First-principles data

- Ga$_2$N$_3$Sc (space group I-4m2, tetragonal): DFT-LDA volume 12.0 Å3/atom
- CsCl-type RhY: optB88-vdW volume 20.1 Å3/atom [experiment: volume 19.77 Å³/atom (diffraction)]